Crystal	Space group	Theory	Atomic volume [A^3/atom]	expt.
KScZr2O6	Pmm2	r²SCAN	14.2	-
Hf2Cu	Fd-3m	PBE	20.7	Hf2Cu (I4/mmm): volume = 18.64 Å³/atom (diffraction)